DFT results

Task: estimate the r2SCAN result for monoclinic H$_{2}$CdO$_{2}$ (+3% biaxial strain in the (001) plane).
Answer: atomic volume 10.2 Å³/atom
Experimentally, unstrained H2CdO2 (Cm) has a volume of 9.85 Å³/atom (diffraction).

Q: What does HSE06 give for Ga$_{4}$Pb$_{3}$MgO$_{10}$ in P1, No. 1?
A: The calculated band gap E$_{g}$ is 3.92 eV.